First-principles data

A 2D sheet of tantalum diselenide (TaSe2) was studied in PET-OMat-S (machine-learned potential) (remark: without LO-TO splitting), where its top zone-centre optical mode equals 249 cm-1. Within GW (G0W0 from PBE), SnPtS4 (space group P2/m, #10) is found to have a calculated Eg^dir of 1.848 eV. Within PBEsol, MgGaAlO4 (space group Imma, #74) is found to have a direction-averaged hole mass mh (harmonic mean) of 1.633 m_e. TlCaF3 (space group Pm-3m) was studied in PET-OMat-S (machine-learned potential), where its bulk modulus B equals 50 GPa. Within PBE, a sheet of Bi2SbAsSe3Te3 is found to have a calculated band gap of 0.72 eV. Sr3ZrSn2O9 (space group Cmmm, #65) (+1% biaxial strain in the (010) plane) was studied in PET-OMAD-S (machine-learned potential), where its energy relative to the unstrained structure equals 2.487 meV atom⁻¹ and its average in-plane stress (σxx + σyy)/2 (tensile > 0) equals 2.865 GPa. Within rev-vdW-DF2, SnGeSe2 (space group Pmc21) (+0.5% biaxial strain in the (001) plane) is found to have a calculated Eg^dir of 0.884 eV. Within PET-MAD-S 1.6 (machine-learned potential), a sheet of InGaSe2 (+3.2% uniaxial strain along a shortest lattice vector, other dimensions held) is found to have an energy relative to the unstrained structure of 6.345 meV atom⁻¹ and a 2D uniaxial stress σ (positive in tension) of 1.855 N/m. Within PBEsol, MgCuO2 (space group P-6m2, #187) is found to have a volume per atom of 10.8 Å^3/atom. Within PBEsol, t-zirconia (+2% uniaxial strain along [100]) (remark: without LO-TO splitting) is found to have a top zone-centre optical mode of 639 cm-1. When unstrained ZrO2 (tetragonal, P42/nmc) is measured, the highest zone-centre phonon is 648 cm⁻¹ (powder, Raman spectroscopy). Within PBE0, ordered GaP0.25As0.75 (space group R3m, #160) (+0.5% biaxial strain in the (0001) plane) is found to have a calculated band gap of 1.81 eV. As measured, GaP0.25As0.75 (alloy, F-43m) has a band gap of 1.72 eV (film, photoluminescence). Within r2SCAN, AgZnH2 (space group P4/mmm, #123) is found to have a calculated band gap of 0.00 eV. Within PBE, Ca3SiSe (space group P3m1, #156) is found to have a volume per atom of 29.0 Å^3/atom. magnesium metagermanate (MgGeO3) (space group R-3, #148) (on the lattice of MgTiO3) was studied in PET-OMat-S (machine-learned potential), where its bulk modulus B equals 132 GPa. Experiment gives unstrained MgGeO3 (ilmenite, R-3) a bulk modulus of 195 GPa (powder, isothermal, diamond anvil cell XRD). CsAgMoS4 (space group F-43m, #216) was studied in PBEsol, where its CBM effective mass equals 1.35 m_e. A 2D sheet of CaCdCl4 was studied in r2SCAN, where its ionization potential equals 8.40 eV.